When interstitial copper (Cu_i) in arsenopyrite-type iridium pernitride is calculated with r2SCAN (remark: may include the filling of a band), the binding energy of one added Cu atom is -6.81 eV. When IrSi3P3 in #1 is calculated with r2SCAN+rVV10, the volume is 16.6 Å³ per atom. When Cu2InBTe4 in #82 is calculated with derived from a search for surface states (r2SCAN) (remark: may differ on a face or cut of like energy), the share of the crystal's semilocal gap that the face keeps is 75 %. When a neutral vacant calcium site (Va_Ca) in Ca-Mg-Ag compound Ca2MgAg3 in #194 is calculated with r2SCAN, the change of the net moment by a vacancy is 0.00 μB. When h-BN in P63/mmc is calculated with r2SCAN+D4, the net moment is 0.00 μB per atom. When the (10-1) surface plane of Pd-Al compound PdAl3 in #11 is calculated with r2SCAN, the surface energy is 0.93 J/m². We ran RPBE on the (0001) Zr6CO2 surface in #162 and found that its adsorption energy of H by RPBE is -0.80 eV. When the (10-10) surface plane of Ca-Rh-Zn compound Ca2RhZn6 in #164 (slab: large) is calculated with r2SCAN, the adsorption energy of OH by r2SCAN is -1.39 eV. We ran PBEsol on the (311) surface of Hf2Ni21B6 in Fm-3m (no spin) and found that its surface energy is 2.83 J/m². We ran r2SCAN on copper scandium oxide (CuScO2) in #166 and found that its volume is 10.8 Å³ per atom. When CuScO2 (P63/mmc) is measured, the volume is 12.79 Å³/atom (250 K, diffraction). When the Pt-Sn-Bi compound Pt3SnBi2 in #63 is calculated with r2SCAN, the density is 14.02 g/cm³, the energy above competing phases is 16 meV/atom, the cohesive energy is 4.52 eV/atom and the states at Fermi level is 0.42 per eV per atom. We ran r2SCAN, quasi-harmonic to first order on ErCu6Al6 in Immm and found that its mean linear thermal expansion at 300 K by r2SCAN is 13.0 10⁻⁶/K, its mean linear thermal expansion from 300 to 1000 K by r2SCAN is 13.8 10⁻⁶/K, its mean Grüneisen parameter at 300 K by r2SCAN is 1.78 and its thermal pressure coefficient at 300 K by r2SCAN is 4.78 MPa/K. When the (01-12) surface of Cs2NaCrF6 in R-3m is calculated with HSE06, as a correction to r2SCAN+rVV10, the ionisation energy by HSE06 is 6.05 eV and the electron affinity by HSE06 at the most stable face is 0.14 eV. We ran r2SCAN on Mo2Ge2C in #194 and found that its volume is 14.7 Å³ per atom. We ran r2SCAN on the (21-37) surface plane of Fe-Rh compound Fe4Rh3 in #166 and found that its surface energy is 2.28 J/m². We ran r2SCAN on Mn3Al9Ge in P63/mmc and found that its energy of formation is -0.17 eV per atom. We ran r2SCAN+rVV10 on NdGaGe2O7 in #14 (remark: 4f moments left out) and found that its net moment is 0.00 μB per atom. When the (201) orthorhombic potassium thiocyanate surface is calculated with r2SCAN+rVV10, the surface energy is 0.32 J/m². We ran r2SCAN+U on the (001) surface plane of calcium copper vanadium oxide (CaCu2V2O8) in #14 and found that its ionization potential is 5.50 eV. We ran r2SCAN on lanthanum nickel silicide (La3Ni2Si3) in #63 and found that its shear modulus is 39 GPa and its Young's modulus is 100 GPa. When copper manganese zirconium sulfide (CuMnZrS4) in #74 is calculated with r2SCAN, the energy of formation is -1.17 eV per atom. When a platinum-for-yttrium substitution (Pt_Y) in yttrium molybdate (Y2Mo3O12) in #32 is calculated with the study of a defect (r2SCAN, against HSE06's band edges), the defect's formation energy in mid-gap, under the growth that favours it is 2.16 eV. We ran r2SCANh on silver magnesium aluminum oxide (Ag8MgAl7O16) in #164 and found that its density is 6.27 g/cm³ and its energy above competing phases is 25 meV/atom. We ran a learned potential (on structures that it relaxed and DFT didn't) on fayalite (iron orthosilicate) (ion: H, by: interstitial, directions: 1) and found that its migration barrier for interstitial H along the easiest path, by a learned potential is 0.243 eV. We ran r2SCANh on Ag24TaSb7S32 in #8 and found that its computed band gap is 1.41 eV. We ran r2SCAN+rVV10 on the (103) TbBiO2Cl2 surface in #99 and found that its surface energy is 0.82 J/m². We ran r2SCAN+rVV10 on yttrium uranium oxide (Y3U2O10) in #12 and found that its shear modulus is 81 GPa and its Young's modulus is 215 GPa. We ran HSEsol on indium tin sulfide (In2SnS) in #122 and found that its computed band gap is 0.30 eV. When RbCu2TaSe4 in Ama2 is calculated with r2SCAN+rVV10, the net moment is 0.00 μB per atom. When ThTaN3 in Pnma is calculated with r2SCAN, the electronic permittivity by r2SCAN is 11.74. We ran r2SCAN, against HSE06's band edges on interstitial iron (Fe_i) in Hf3GeO8 in #121 and found that its defect's donor level, below the conduction-band bottom is 2.07 eV, its defect's acceptor level, above the valence-band top is 4.71 eV and its defect's deepest level, from the nearer band edge is 2.65 eV. We ran r2SCAN+rVV10 on potassium trisulfide (K2S3) in #36 and found that its shear modulus is 12 GPa and its Young's modulus is 31 GPa.